Simulation summary

Al₃RuO₆ (C2)
functional: HSE06
computed smallest direct gap: 2.16 eV
computed E_g^SOC: 1.92 eV
theoretical density: 5.17 g/cm^3
formation energy with respect to competing phases: 38 meV per atom

VO₂F·H₂O (P1)
functional: HSE06
computed bandgap energy: 3.8 eV

Ba₃Hf₃O₆(BO₃)₂ (P6̄2m)
functional: DD-r2SCANH with spin-orbit coupling
minimum direct energy gap less the fundamental gap with the dielectric-dependent hybrid DD-r²SCANH: 0.19 eV

TiSn₆O₈ (F4̄3m)
functional: r2SCAN+rVV10
formation energy: -1.8 eV per atom

GaSi₃C₃N (013) (Pm)
functional: r2SCAN
surface energy: 2.6 J m-2

Hf₁₀Ta₆C₁₅ (Im3̄m)
functional: PBEsol
bulk modulus: 271 GPa

Ba₈In₅Ta₅O₂₇ (P3̄m1)
functional: r2SCAN
volume: 14 A^3/atom

MgAl₂Sb₄I₈ (0001) (P3̄m1)
functional: r2SCAN+rVV10
ionization potential (IP): 5.0 eV

Ni₂RhGe₃ (Cmmm), Heᵢ defect
functional: r2SCAN
remark: in a cell of 12 atoms
He binding energy (one added atom): -0.55 eV
relaxation volume of one He interstitial: 1.5 Å³

YScSb (P4/nmm)
functional: r2SCAN
theoretical density: 5.51 g/cm^3
formation energy with respect to competing phases: -49 meV per atom
cohesive energy: 4.58 eV per atom
total DOS at the Fermi energy: 0.63 per eV per atom

Li₆CdGe₃Te₂S₈ (C2)
functional: r2SCAN
theoretical density: 3.27 g/cm^3
formation energy with respect to competing phases: 16 meV per atom
cohesive energy: 3.45 eV per atom

LiAg5Br6 (P3m1)
functional: r2SCAN
r2SCAN high-frequency relative permittivity: 3.88

Y₂SnSb (R3̄m)
functional: r2SCAN
mean E_vac for a set of vacancies: 2.09 eV

HgCd₂O₂(OH)Cl (001) (C2/m)
functional: band alignment in G0W0 (on r2SCAN's bands)
ionization energy (G0W0): 9.30 eV
depth of the G0W0 conduction band minimum below the vacuum level at the most stable surface: 6.23 eV

Ac2BiO2 (I4/mmm)
functional: r2SCAN
volume: 26 A^3/atom

La₈SiTe₄S₃ (R3̄m)
functional: r2SCAN+rVV10
net magnetic moment μ: 0.0 μB/atom

Dy₂O₃ (C2/m)
functional: r2SCAN
volume: 14 A^3/atom
lab value: Dy2O3 (Ia-3): volume 15.01 Å³/atom (diffraction)

Bi₄Cu₄O₄S₅ (I4/mmm)
functional: r2SCAN+rVV10
net magnetic moment μ: 0.0 μB/atom

K2Mg2BiSb (P4mm)
functional: the study of doping limits (r2SCAN, against HSE06's band edges)
lowest Fermi level attainable by p-type doping, referenced to the VBM: -0.56 eV
n-type dopability limit below the conduction-band minimum (CBM): -0.36 eV

B1 CaSe, temperature: 300, carriers: holes, doping: 19
functional: phonons at Γ and the response to a field (r2SCAN+rVV10)
static dielectric constant used in AMSET: 10.7
effective polar phonon energy: 33 meV

Li15CuAl16O32 (R-3m)
functional: HSE06
theoretical density: 3.57 g/cm^3
formation energy with respect to competing phases: 22 meV per atom

Ba2C3 (Pnnm)
functional: r2SCAN
shear modulus G: 16 GPa
Young's modulus: 44 GPa

KAl7Si2F30 (C2/c)
functional: r2SCAN
formation energy: -3.7 eV per atom

BiMnSbSeS₃ (130) (Cmc2₁)
functional: r2SCAN+rVV10
surface energy: 0.5 J m-2